DFT results

We ran PET-OMat-S (machine-learned potential) on Ir3Co8Ni3 (P3m1) and found that its C44 is 84.03 GPa.
We ran PET-OMAD-S (machine-learned potential) on TiMo3C2N2 (P-3m1) and found that its C44 is 202.0 GPa and its ν (Hill average) is 0.241.
We ran PET-OMat-S (machine-learned potential) on RuNi2Si6 (I4/mmm) and found that its C44 is 48.34 GPa, its ν (Hill average) is 0.391, its longitudinal sound speed in the polycrystalline material is 6.295 km s⁻¹, its S-wave velocity of the polycrystalline material is 2.659 km s⁻¹ and its elastic-constant Debye temperature T_D is 372.0 K.
When CsBiRe2O8 (P-3m1) is calculated with PET-MAD-S 1.6 (machine-learned potential), the C44 is 11.93 GPa, the max. Γ phonon freq. (computed cell) is 948.0 cm-1, the ν (Hill average) is 0.355, the longitudinal sound speed in the polycrystalline material is 2.219 km s⁻¹, the S-wave velocity of the polycrystalline material is 1.052 km s⁻¹ and the elastic-constant Debye temperature T_D is 124.8 K.
We ran PET-OMat-S (machine-learned potential) on TaWMo3P5 (P3m1) and found that its C44 is 178.9 GPa and its ν (Hill average) is 0.231.
When PbSn4Se5 (I4/mmm) is calculated with DFT (LDA), the C44 is 20.17 GPa, the ν (Hill average) is 0.257, the longitudinal sound speed in the polycrystalline material is 3.920 km s⁻¹, the S-wave velocity of the polycrystalline material is 2.242 km s⁻¹ and the elastic-constant Debye temperature T_D is 250.7 K.
When Ti2ZrCN2 (I4mm) is calculated with PET-OMat-S (machine-learned potential), the C44 is 144.7 GPa, the ν (Hill average) is 0.234, the longitudinal sound speed in the polycrystalline material is 8.862 km s⁻¹, the S-wave velocity of the polycrystalline material is 5.225 km s⁻¹ and the elastic-constant Debye temperature T_D is 780.1 K.
We ran SevenNet-l3i5+D3(BJ) (machine-learned potential) on InGe2NbO8 (I-4m2) and found that its C44 is 56.56 GPa, its max. Γ phonon freq. (computed cell) is 869.2 cm-1, its ν (Hill average) is 0.339, its longitudinal sound speed in the polycrystalline material is 7.063 km s⁻¹, its S-wave velocity of the polycrystalline material is 3.486 km s⁻¹ and its elastic-constant Debye temperature T_D is 512.9 K.
We ran MACE-MPA-0+D3(BJ) (machine-learned potential) on GaAl4PSb4 (R3m) and found that its C44 is 23.94 GPa, its ν (Hill average) is 0.318, its Vickers hardness (empirical model) is 4.017 GPa, its longitudinal sound speed in the polycrystalline material is 4.813 km s⁻¹, its S-wave velocity of the polycrystalline material is 2.487 km s⁻¹ and its elastic-constant Debye temperature T_D is 276.8 K.
We ran MACE-MPA-0 (machine-learned potential) on MoFePt2 (P4/mmm) and found that its C44 is 139.6 GPa, its ν (Hill average) is 0.292, its longitudinal sound speed in the polycrystalline material is 5.210 km s⁻¹, its S-wave velocity of the polycrystalline material is 2.823 km s⁻¹ and its elastic-constant Debye temperature T_D is 382.4 K.
When InBP2 (R3m) is calculated with MACE-MPA-0 (machine-learned potential), the C44 is 23.90 GPa, the ν (Hill average) is 0.358, the Vickers hardness (empirical model) is 3.391 GPa, the longitudinal sound speed in the polycrystalline material is 4.882 km s⁻¹, the S-wave velocity of the polycrystalline material is 2.296 km s⁻¹ and the elastic-constant Debye temperature T_D is 292.1 K.
We ran SevenNet-0 (machine-learned potential) on Fe2PtNi9 (P-3m1) and found that its C44 is 50.92 GPa, its ν (Hill average) is 0.370, its longitudinal sound speed in the polycrystalline material is 5.325 km s⁻¹, its S-wave velocity of the polycrystalline material is 2.420 km s⁻¹ and its elastic-constant Debye temperature T_D is 361.5 K.
We ran SevenNet-0 (machine-learned potential) on In3GaAlP5 (R3m) and found that its C44 is 25.08 GPa, its ν (Hill average) is 0.308, its Vickers hardness (empirical model) is 4.209 GPa, its longitudinal sound speed in the polycrystalline material is 4.944 km s⁻¹, its S-wave velocity of the polycrystalline material is 2.606 km s⁻¹ and its elastic-constant Debye temperature T_D is 300.2 K.
When NaAg2SbS4 (I-42m) is calculated with PET-OMAD-S (machine-learned potential), the C44 is 11.57 GPa.
When face-centered cubic nickel is calculated with DFT-PBEsol, the C44 is 153.3 GPa, the largest local spin magnetic moment μ_spin is 0.624 μB, the ν (Hill average) is 0.293, the longitudinal sound speed in the polycrystalline material is 6.380 km s⁻¹, the S-wave velocity of the polycrystalline material is 3.451 km s⁻¹ and the elastic-constant Debye temperature T_D is 525.8 K. Experimentally, it has a C44 of 125 GPa (single crystal, 300 K), an ordered moment of 0.62 μB (for Ni, neutron scattering), a Poisson's ratio of 0.31 (293 K), a longitudinal speed of sound of 5.63 km/s (293 K, isotropic solid), a transverse speed of sound of 3.016 km/s (298 K, quasi-isotropic) and a Debye temperature of 450 K (fcc).
We ran PBE+D3(BJ) on SbNbN2Cl2 (R3m) and found that its C44 is 9.46 GPa and its ν (Hill average) is 0.333.
When Ga2Al4AsPSb4 (P3m1) is calculated with PET-OMat-S+D3(BJ) (machine-learned potential), the C44 is 27.47 GPa, the max. Γ phonon freq. (computed cell) is 424.8 cm-1 and the mixing enthalpy with respect to P3m1 GaAl2PSb2 and P3m1 GaAl2AsSb2 is -0.570 meV atom⁻¹.
We ran MACE-MPA-0 (machine-learned potential) on YMn6Si4Ge2 (P6/mmm) and found that its C44 is 82.12 GPa, its max. Γ phonon freq. (computed cell) is 395.2 cm-1, its ν (Hill average) is 0.220, its longitudinal sound speed in the polycrystalline material is 6.029 km s⁻¹, its S-wave velocity of the polycrystalline material is 3.613 km s⁻¹ and its elastic-constant Debye temperature T_D is 496.5 K.
When TiTaNb4N6 (P3m1) is calculated with PET-MAD-S 1.6 (machine-learned potential), the C44 is 199.5 GPa and the ν (Hill average) is 0.175.
We ran MACE-MPA-0 (machine-learned potential) on PdNi2 (P-3m1) and found that its C44 is 73.08 GPa, its ν (Hill average) is 0.316, its longitudinal sound speed in the polycrystalline material is 5.473 km s⁻¹, its S-wave velocity of the polycrystalline material is 2.837 km s⁻¹ and its elastic-constant Debye temperature T_D is 406.0 K.
When HfWTe8 (P422) is calculated with MACE-MPA-0 (machine-learned potential), the C44 is 19.56 GPa.
We ran GFN1-xTB (tight binding) on Sn2Ge7Si3 (P3m1) and found that its C44 is 21.91 GPa, its ν (Hill average) is 0.324 and its Vickers hardness (empirical model) is 4.130 GPa.
We ran MEAM (force field) on MnNi4 (I4/mmm) and found that its C44 is 100.7 GPa, its ν (Hill average) is 0.307, its longitudinal sound speed in the polycrystalline material is 5.702 km s⁻¹, its S-wave velocity of the polycrystalline material is 3.012 km s⁻¹ and its elastic-constant Debye temperature T_D is 447.7 K.
We ran PET-OMat-S (machine-learned potential) on In4AlP3As2 (R3m) and found that its C44 is 26.63 GPa, its ν (Hill average) is 0.274, its Vickers hardness (empirical model) is 4.569 GPa, its longitudinal sound speed in the polycrystalline material is 4.610 km s⁻¹, its S-wave velocity of the polycrystalline material is 2.571 km s⁻¹ and its elastic-constant Debye temperature T_D is 286.1 K.